1. monoclinic Mo₇Ti₂NiS₁₈ (001) (space group #8): RPBE E_ad of H using RPBE -0.05 eV, DFT-RPBE OH adsorption energy 0.17 eV, ΔE_H* − ΔE_OH* from RPBE -0.23 eV
2. TiGe2O6 (space group P42/mnm), (101) surface: r2SCAN γ_surf 1.03 J m-2
3. monoclinic SnCd₇Ag₁₆Si₈Se₂₄S₈ (space group #8): HSEsol calculated band gap with SOC 1.63 eV, crystallographic density D_x 5.39 g cm⁻³, ΔE vs. competing phases 33 meV atom⁻¹
4. tetragonal Mo₂LaTlO₈ (space group #82): r2SCAN net magnetization 0.00 μB per atom
5. tetragonal In₃Hf₂Sc₇Ba₂C₃O₂ (space group #99): r2SCAN formation energy -1.20 eV atom⁻¹
6. monoclinic Mo₄InK₅O₁₆ (space group #15), neutral vacancy on the oxygen sublattice: r2SCAN M_tot(with vacancy) − M_tot(pristine) 0.00 μ_B
7. orthorhombic BiSbO₃ (space group #74): r2SCAN (remark: with spin-orbit coupling) ΔE vs. competing phases 61 meV atom⁻¹
8. triclinic BiAs₃O₆ (space group #2): r2SCAN crystallographic density D_x 5.27 g cm⁻³, ΔE vs. competing phases 54 meV atom⁻¹, energy of cohesion 4.04 eV atom⁻¹
9. PdCu4ZnSb (space group P4/nmm): r2SCAN formation energy -0.11 eV atom⁻¹
10. triclinic Hf₇SrO₁₅ (space group #2): PBEsol ΔSCF, scaled to measurement predicted lowest Ce³⁺ 4f → 5d excitation energy 3.13 eV
11. KAg2SbS4 (space group I-42m): r2SCAN formation energy -0.49 eV atom⁻¹
12. D019 InSc₃: r2SCAN calculated bandgap 0.00 eV
13. rock-salt PbSe (space group Fm-3m), (210) surface: r2SCAN γ_surf 0.30 J m-2
14. Ni(NO3)2 (space group P-1): r2SCAN+U+rVV10 crystallographic density D_x 3.20 g cm⁻³, ΔE vs. competing phases 27 meV atom⁻¹
15. cubic Au₃Nd₃Sb₄ (space group #220): r2SCAN (remark: 4f moments left out) net magnetization 0.00 μB per atom
16. orthorhombic Ti₄La₂CaCs₂O₁₃ (space group #36): r2SCAN calculated lowest direct bandgap 3.04 eV